DFT results

V<sub>x</sub>Ti<sub>1−x</sub>O<sub>2</sub> (x = 0.125) (space group P4<sub>2</sub>/mnm), random mixed crystal
functional: HSE06
remark: The cell didn't keep the structure that is given, since the atoms of one kind of site moved 0.10 Å together, so its values are those of a distorted form
calculated band gap E<sub>g</sub>: 2.39 eV
measured: undoped V0.125Ti0.875O2 (alloy, I41/amd): band gap = 2.59 eV (295 K, diffuse reflectance)

Ba<sub>4</sub>Nb<sub>0.75</sub>Ta<sub>1.25</sub>O<sub>9</sub> (space group P6<sub>3</sub>/m), random mixed crystal
functional: HSE06
calculated band gap E<sub>g</sub>: 5.37 eV

Sr<sub>2</sub>V<sub>0.125</sub>Sn<sub>0.875</sub>O<sub>4</sub> (space group I4/mmm), random mixed crystal
functional: HSE06
calculated band gap E<sub>g</sub>: 3.22 eV

PtSe0.229S1.771 (space group P-3m1), random alloy
functional: HSE06
calculated band gap E<sub>g</sub>: 1.09 eV

Sr<sub>0.762</sub>Ca<sub>2.238</sub>SnO (space group Pm-3m), random mixed crystal
functional: HSE06
calculated band gap E<sub>g</sub>: 0.30 eV

Sc<sub>x</sub>Y<sub>1−x</sub>VO<sub>4</sub> (x = 0.125) (space group I4<sub>1</sub>/amd), random mixed crystal
functional: HSE06
calculated band gap E<sub>g</sub>: 4.44 eV

Ta<sub>2</sub>V<sub>0.5</sub>Cr<sub>0.5</sub>O<sub>6</sub> (space group P4<sub>2</sub>/mnm), random mixed crystal
functional: HSE06
calculated band gap E<sub>g</sub>: 1.20 eV

CaNi<sub>x</sub>Fe<sub>1−x</sub>Si<sub>2</sub>O<sub>6</sub> (x = 0.5) (space group C2/c), random mixed crystal
functional: HSE06
calculated band gap E<sub>g</sub>: 3.55 eV

Th<sub>2</sub>BiN<sub>2</sub> (space group I4/mmm)
functional: r2SCAN
calculated band gap E<sub>g</sub>: 0.00 eV

CuPtBa<sub>4</sub> (space group P2/m)
functional: r2SCAN+rVV10
calculated band gap E<sub>g</sub>: 0.00 eV

RuBaGe (space group P4/nmm)
functional: r2SCAN+rVV10
calculated band gap E<sub>g</sub>: 0.00 eV

Ni0.5Fe0.5MoO4 (space group P2/c), random alloy
functional: HSE06
remark: The cell didn't keep the structure that is given, since the atoms of one kind of site moved 0.09 Å together, so its values are those of a distorted form
calculated band gap E<sub>g</sub>: 1.46 eV